{"compound": "ZnO", "space_group": "F4̄3m, cubic", "system": "+1.5% uniaxial strain along [111]", "method": "Tersoff (force field)", "atomic volume [Å^3/atom]": 11.9, "observed": "unstrained ZnO (P63mc): volume 11.80 Å³/atom (diffraction)"}